Calculated properties

According to SevenNet-0 (machine-learned potential), In₄TeSeS₂ (space group Fmm2) has a V/N of 29.9 A^3/atom. According to PBE+D3(BJ), Se (space group No. 152) (+1.5% (0001) biaxial strain) has a hole effective mass m$_h$* harmonically averaged over directions of 0.250 mₑ. Experiment gives unstrained Se (trigonal, P3121) a hole mass of 1.4 m_e (density-of-states). According to DFT-PBEsol, Al$_2$NiRu (space group No. 65) (uniaxial strain ε = +1% along [100]) has a V/N of 12.6 A^3/atom. At the DFT (r2SCAN) level, cubic perovskite TiBaO$_3$ shows a calculated direct gap E$_g$,dir of 2.373 eV. In experiments on it, the band gap is 3.41 eV (thermal gap from high-temperature equilibrium conductivity (above 600 C), conductivity minimum vs PO2). At the DFT-PBEsol level, α-Bi shows a V/N of 34.4 A^3/atom. When it is measured, the volume is 35.07 Å³/atom (78 K, diffraction). According to MACE-MPA-0 (machine-learned potential), Ga2Al3P4As (space group Imm2) has a Voigt–Reuss–Hill shear modulus of 42.37 GPa, a Hill Young's modulus E$_H$ of 109.6 GPa, a VRH Poisson's ratio of 0.294, a Vickers hardness predicted by an empirical model of 6.398 GPa, a longitudinal wave speed c$_L$ in a polycrystal of 6.656 km s⁻¹ and a transverse sound velocity v$_t$ of the polycrystalline aggregate of 3.598 km s⁻¹. According to DFT-PBE, VTiHf$_2$O$_8$ (space group No. 6) has a unit cell dimension a of 6.222 angstrom, a lattice parameter b of 3.881 angstrom, a unit cell dimension c of 9.238 angstrom, a D$_{calc}$ of 4.349 g/cm3, an average distance from each atom to its closest neighbor of 1.876 angstrom and a lattice parameter β (conventional cell) of 91.93 degrees. According to HSEsol, c-BP has a calculated direct gap E$_g$,dir of 4.331 eV. In experiments on BP (F-43m), the smallest direct gap is 4.25 eV (film, photo- and electroreflectance). According to CHGNet 0.3.0 (machine-learned potential), Sn$_4$CdMgO$_6$ (space group No. 156) has a V/N of 18.3 A^3/atom. According to DFT-PBE, Zr$_2$CaSrO$_6$ (space group No. 123) has a CBM effective mass of 0.49 mₑ. At the DFT-PBE level, ZrTiN$_2$ (space group No. 187) shows a V/N of 11.0 A^3/atom. At the DFT-PBEsol level, OsNbLi$_2$O$_6$ (space group No. 146) (+1.2% (0001) biaxial strain) shows a calculated band gap E$_g$ of 0.00 eV.